First-principles data

Measurements on CdS (Fm-3m) at ambient pressure find a = 5.464 Å (powder). Measurements on CdS (hexagonal, P63mc) at ambient pressure find a density of 4.82 g/cm³ (298 K). HSE predicts that rock-salt cadmium monosulfide (P = 7.5 GPa) has a lattice constant a of 5.320 Å, a ρ of 6.374 g/cm^3, a mean nearest-neighbour distance of 2.660 Å, a d_min(Cd–first shell) of 2.660 Å, a longest Cd–X distance (X = first-shell neighbor) of 2.660 Å and a volumetric change of -7.449 %.